First-principles data

According to HSE06, SnZr4Ge (space group Imma) has a volume of 21.4 Å³/atom.

At the r²SCAN level, Sc2HfZn (space group P4/mmm) shows a volume of 20.9 Å³/atom.

At the PET-OMat-S (machine-learned potential) level, TlNiF6 (space group R-3) shows a volume of 14.2 Å³/atom.

At the r²SCAN level, Ga3AsSb2 (space group P3m1) (at 8 GPa) shows a volume of 24.1 Å³/atom.

At the r2SCAN-L level, Nb2Ta2GeSi (space group P4mm) shows a volume of 16.8 Å³/atom.

At the r²SCAN level, Nb2C (space group P-3m1) (-1.2% uniaxial strain along [0001]) shows a volume of 14.0 Å³/atom.

At the PBEsol level, Rh4Bi4Se3S (space group R3) shows a volume of 20.3 Å³/atom.

According to PET-MAD-S 1.6 (machine-learned potential), AlGaAs2 (space group P3m1) (+1.5% biaxial strain in the (0001) plane) has a volume of 23.4 Å³/atom.

At the r2SCAN+rVV10 level, TiCs2Br5I (space group I4mm) (+0.5% biaxial strain in the (110) plane) shows a volume of 35.0 Å³/atom.

At the r2SCAN+D3(BJ)-ATM level, AuBr3 (space group P-1) (at 4.5 GPa) shows a volume of 25.6 Å³/atom. As measured, AuBr3 (P21/c) at ambient pressure has a volume of 30.66 Å³/atom (diffraction).

At the LDA level, ZnHg3S3Te (space group R3m) shows a volume of 25.2 Å³/atom.

At the optB86b-vdW level, Sc2TaNbGe2 (space group P-4m2) shows a volume of 18.9 Å³/atom.

At the PBEsol level, TiFeF6 (space group P-1) (remark: not the ground state) shows a volume of 14.6 Å³/atom.

At the HSE06+D3(BJ) level, GaInS2 (space group R3m) (+1% uniaxial strain along [0001]) shows a volume of 23.2 Å³/atom.

At the SCAN+rVV10 level, K2C4N4IBr (space group C2/m) shows a volume of 22.7 Å³/atom.

According to r²SCAN, HfTaGe4 (space group C2/m) has a volume of 17.0 Å³/atom.

At the LDA level, In4P3Te (space group Pm-3m) shows a volume of 22.1 Å³/atom.

At the PBEsol level, gray tin (Sn) (at 1 GPa) shows a volume of 34.0 Å³/atom. Measurements on Sn (Fd-3m) at ambient pressure find a volume of 34.19 Å³/atom (diffraction).

At the PBEsol level, PtNi (space group R-3m) shows a volume of 13.1 Å³/atom.

At the r²SCAN level, Ga3P2As (space group P6_3mc) shows a volume of 21.1 Å³/atom.

According to PBEsol, AlInSc2N4 (space group R-3m) (-1% uniaxial strain along [0001]) has a volume of 10.7 Å³/atom.

According to BEEF-vdW, Hf2Se4IBr3 (space group P1) has a volume of 31.5 Å³/atom.

According to PBEsol, Sn2Al3RhLa3 (space group P-62m) has a volume of 23.9 Å³/atom.

At the PET-OMat-S (machine-learned potential) level, In4Ga2NPSb4 (space group Pmm2) shows a volume of 28.4 Å³/atom.

At the PBEsol level, Hg4Te3S (space group P-43m) shows a volume of 32.2 Å³/atom.

At the HSE06 level, Cd3ZnSb8 (space group P1) shows a volume of 34.8 Å³/atom.

According to r²SCAN, WCrN (space group P4/nmm) has a volume of 10.6 Å³/atom.

At the HSE06 level, Be2Sn2PAs3 (space group C2) shows a volume of 21.5 Å³/atom.

According to BEEF-vdW, Ga3InP3As (space group P3m1) has a volume of 23.2 Å³/atom.

At the PET-OMat-S (machine-learned potential) level, Hg3AuCa (space group I4mm) shows a volume of 26.0 Å³/atom.

According to PBEsol, rock-salt TiC (space group Fm-3m) (+1% uniaxial strain along [111]) has a volume of 9.9 Å³/atom. Experimentally, unstrained TiC (Fm-3m) has a volume of 10.13 Å³/atom (diffraction).

At the PBEsol level, AgCuTa (space group P4/nmm) shows a volume of 15.3 Å³/atom.